CsNaTiTe3 in C2/c
functional: r²SCAN+rVV10
theoretical band gap: 0.61 eV

La2Pd4Sn3Sb in P-4m2
functional: r2SCAN
Im ε_inter at ħω = 0.5 eV: 69
Im ε_inter at ħω = 0.75 eV: 37
Im ε_inter at ħω = 1 eV: 23
Im ε_inter at ħω = 1.25 eV: 18
Im ε_inter at ħω = 1.5 eV: 17
Im ε_inter at ħω = 2 eV: 14

Y3IrGa3Sn2 in P-62m
functional: r2SCAN
DOS at EF: 0.22 per eV per atom

V4O5F7 in P1
functional: r²SCAN+U
electron mass 25° off the c-axis: 1.2 m₀
effective electron mass at 20° to the b* axis: 1.9 m₀

PdTeS in C2/m
functional: r2SCAN
V/N: 22.6 Å3/atom

GdTl3 in Pm-3m
functional: r2SCAN
V/N: 26.8 Å3/atom
expt.: volume 25.79 Å³/atom (diffraction)

Ca2RhZn3 in P63/mmc
functional: r2SCAN
Im ε_inter at ħω = 0.5 eV: 66
Im ε_inter at ħω = 0.75 eV: 42
Im ε_inter at ħω = 1 eV: 40
Im ε_inter at ħω = 1.25 eV: 29
Im ε_inter at ħω = 1.5 eV: 20
Im ε_inter at ħω = 2 eV: 15

Ba2AuZn in Amm2
functional: r2SCAN
Vzz at the Zn nucleus: 3.71 ×10²¹ V/m²
(Vxx − Vyy)/Vzz at the Zn site: 0.79
Zn quadrupolar coupling constant CQ (absolute value): 10.9 MHz
highest pure quadrupole resonance frequency of zinc: 3.00 MHz

MgFe4B4 in P42/n
functional: r2SCAN
Vzz at the Mg nucleus: 2.61 ×10²¹ V/m²
(Vxx − Vyy)/Vzz at the Mg site: 0.00
Mg quadrupolar coupling constant CQ (absolute value): 12.6 MHz
highest pure quadrupole resonance frequency of magnesium: 3.77 MHz
Vzz at the Fe nucleus: 6.25 ×10²¹ V/m²
(Vxx − Vyy)/Vzz at the Fe site: 0.57

Hf5Mn4Ni in P4/mmm
functional: r2SCAN
orbital-resolved DOS at EF for Hf 5d (eV⁻¹ per Hf atom): 0.49
orbital-resolved DOS at EF for Mn 3d (eV⁻¹ per Mn atom): 0.63
orbital-resolved DOS at EF for Ni 3d (eV⁻¹ per Ni atom): 0.23

Sr2Cu5Al5 in Amm2
functional: r2SCAN
Im ε_inter at ħω = 3 eV: 13
Im ε_inter at ħω = 5 eV: 5.0

MnIn(BO3)2 in P-1
functional: r²SCAN+U
theoretical band gap: 1.60 eV

ScZnGe in Pnma
functional: r2SCAN
Im ε_inter at ħω = 0.5 eV: 44
Im ε_inter at ħω = 0.75 eV: 32
Im ε_inter at ħω = 1 eV: 20
Im ε_inter at ħω = 1.25 eV: 21
Im ε_inter at ħω = 1.5 eV: 26
Im ε_inter at ħω = 2 eV: 19

RhTc2O8 in C2/m
functional: r²SCAN+rVV10
net spin moment: 0.00 μB per atom

HfNbCoSi2 in C2/m
functional: r2SCAN
Hf 5d electron count per atom (filled states): 3.2
occupied Hf 5d band centre relative to EF: -3.07 eV
Nb 4d electron count per atom (filled states): 4.4
occupied Nb 4d band centre relative to EF: -2.37 eV
Co 3d electron count per atom (filled states): 8.0
occupied Co 3d band centre relative to EF: -2.36 eV

La12Co5Zn in Immm
functional: r2SCAN
density: 6.79 g/cm3

W3Ni3C in Fd-3m
functional: r2SCAN
bulk elastic modulus: 308 GPa

RhSbTe in P213
functional: HSE06
theoretical lowest direct bandgap: 0.99 eV
theoretical SOC-corrected band gap: 0.73 eV
theoretical lowest direct energy gap with spin–orbit effects: 0.97 eV

TbFeC2 in Amm2
functional: r2SCAN
orbital-resolved DOS at EF for Tb 5d (eV⁻¹ per Tb atom): 0.035
orbital-resolved DOS at EF for Fe 3d (eV⁻¹ per Fe atom): 0.055
orbital-resolved DOS at EF for C 2p (eV⁻¹ per C atom): 0.017

AgHg2InS4 in Cm
functional: r²SCAN+rVV10
elastic constant C11: 77.8 GPa
elastic constant C12: 44.7 GPa
elastic constant C13: 48.6 GPa
elastic constant C22: 76.0 GPa
elastic constant C23: 46.8 GPa
elastic constant C33: 70.4 GPa

TcAuAl2 in P4/mmm
functional: r2SCAN
N(EF) with SOC: 0.21 per eV per atom

CrMo2Te6 in C2/m
functional: r²SCAN+rVV10
Cr 3d electron count per atom (filled states): 4.9
occupied Cr 3d band centre relative to EF: -1.97 eV
Mo 4d electron count per atom (filled states): 5.4
occupied Mo 4d band centre relative to EF: -2.55 eV
Te 5s electron count per atom (filled states): 1.8
occupied Te 5s band centre relative to EF: -11.35 eV

TaCrGaC in P63mc
functional: r2SCAN
average QTAIM charge of Ta: 1.28 e
average QTAIM charge of Cr: 1.07 e
average QTAIM charge of Ga: -0.56 e
average QTAIM charge of C: -1.78 e

Ba3Cu2Si4 in C2/m
functional: r2SCAN
average Bader volume per Ba atom: 27.7 Å3
average Bader volume per Cu atom: 20.3 Å3
average Bader volume per Si atom: 26.0 Å3